Computed values

Pt2PdNiSi4 (space group Pm) / PET-OMat-S (machine-learned potential) / lowest optical-branch frequency at the BZ center (negative for an imaginary mode) 52.84 cm^-1
In6AlAs7 (space group I-4m2) / PBE0 / theoretical smallest direct gap 1.253 eV
TaIrO4 (space group P21/c), at 15 GPa / GGA-PBEsol (remark: doubtful: the gap is so narrow that the bands may be inverted) / hole effective mass m_h* harmonically averaged over directions 0.948 m0
In2O3 (space group C2/m) / DFT-LDA / theoretical smallest direct gap 0.771 eV [lab value: In2O3 (Ia-3): optical gap 3.7 eV]
Cu4Mn (space group R-3m), at 4.5 GPa / GGA-PBE / density of states within about 0.2 eV of the Fermi energy 0.573 states/eV per atom / electron spin polarization in an energy window around E_F -20.50 % / maximum local spin moment 2.321 μB
GdLuO3 (space group P3m1) / GGA-PBE / density ρ 9.292 g/cm3 / average nearest-neighbor distance 2.263 Å / cell parameter a 3.656 Å / unit-cell parameter c 5.871 Å / mean bond length between the Gd site and its 7 nearest neighbours 2.399 Å
Sr2ZrRuO6 (space group P4/mmm) / SevenNet-0 (machine-learned potential) / atomic volume 14 Å3/atom
V3MnAu4O12 (space group Cm) / PBE+U / cell parameter a 19.26 Å / unit-cell parameter b 3.708 Å / unit-cell parameter c 8.285 Å / β angle of the conventional unit cell 109.2 degrees
Hf3Ni2Si3 (space group Cmcm), +1% (001) biaxial strain / DFT-LDA / cell parameter a 3.821 Å / unit-cell parameter b 9.770 Å / unit-cell parameter c 12.65 Å / density ρ 10.37 g/cm3 / average nearest-neighbor distance 2.426 Å / min. Si–1NN distance 2.258 Å [lab value: Hf3Ni2Si3 (Cmcm): a = 3.831, b = 9.862, c = 13.003 Å (diffraction, on the paper's own axes); unstrained Hf3Ni2Si3 (orthorhombic, Cmcm): density 9.97 g/cm³ (X-ray density, X-ray diffraction)]
PtMn3 (space group Pm-3m) / GGA-PBE / atomic volume 12 Å3/atom [lab value: volume 14.08 Å³/atom (diffraction)]
KLaSn2O6 (space group I-42m), -1.5% biaxial strain in the (001) plane / PBEsol+D3 / atomic volume 13 Å3/atom
TaS4 (space group P4/mcc) / r2SCAN meta-GGA / single-crystal elastic constant C33 188.5 GPa / single-crystal elastic constant C44 44.91 GPa / Poisson's ratio from the Hill-averaged bulk and shear moduli 0.204 / speed of sound (longitudinal, polycrystalline) 5.355 km s⁻¹ / S-wave velocity of the polycrystalline material 3.265 km s⁻¹ / Θ_D (elastic) 403.9 K
Pt / GGA-PBE / single-crystal elastic constant C44 65.58 GPa / Poisson's ratio from the Hill-averaged bulk and shear moduli 0.396 / speed of sound (longitudinal, polycrystalline) 3.951 km s⁻¹ / S-wave velocity of the polycrystalline material 1.640 km s⁻¹ / Θ_D (elastic) 221.1 K [lab value: C44 76.5 GPa (fcc), Poisson's ratio 0.39 (298 K), longitudinal speed of sound 3.96 km/s (298 K), transverse speed of sound 1730 m/s (293 K), Debye temperature 225 K (fcc, 298 K)]
VMo3C2 (space group Pc), +2% (001) biaxial strain / GGA-PBEsol / density of states within about 0.4 eV of the Fermi energy 0.593 states/eV per atom / energy relative to the unstrained structure 14.69 meV/atom / ⟨σ_∥⟩ (tension positive) 9.912 GPa
W2SSeTe2 (space group P3m1), under 2 GPa / r²SCAN+rVV10 / cell parameter a 3.362 Å / unit-cell parameter c 13.12 Å / density ρ 9.491 g/cm3 / average nearest-neighbor distance 2.557 Å / min. W–1NN distance 2.432 Å / d_max from W to its first coordination shell 2.711 Å
CdHgZn2S4 (space group Cm), under 6 GPa / MACE-MPA-0 (machine-learned potential) / atomic volume 21 Å3/atom
ordered Sn0.25Si0.75O2 (space group C2/m) / GGA-PBEsol (remark: doubtful: it includes the strain energy of another functional's geometry) / formation energy -2.4 eV atom⁻¹
PtS2 (space group P63mc) / DFT-LDA / atomic volume 18 Å3/atom [lab value: PtS2 (P-3m1): volume 18.26 Å³/atom (diffraction)]
SbNiTe3 (space group C2/m), under 4.5 GPa / rVV10 / cell parameter a 7.185 Å / unit-cell parameter b 12.09 Å / unit-cell parameter c 6.383 Å / density ρ 7.100 g/cm3 / average nearest-neighbor distance 2.665 Å / avg. 1NN shell distance (Te site) 2.695 Å
YInGaSb3 (space group C2/m) / GGA-PBE / density of states within about 0.4 eV of the Fermi energy 0.540 states/eV per atom
cubic SrTiO3 (space group Pm-3m), at 1.5 GPa / rigid-ion Morse (force field) / atomic volume 12 Å3/atom [lab value: SrTiO3 (Pm-3m) at ambient pressure: volume 11.85 Å³/atom (diffraction)]
2H-CuInO2 / PW91 / theoretical electronic band gap 0.4 eV
CdGeAs2 (space group Aem2), -0.8% (100) biaxial strain / PET-MAD-S 1.6 (machine-learned potential) / atomic volume 25 Å3/atom
2H-VSe2 / TPSS (remark: doubtful: it includes the strain energy of another functional's geometry) / formation energy -0.7 eV atom⁻¹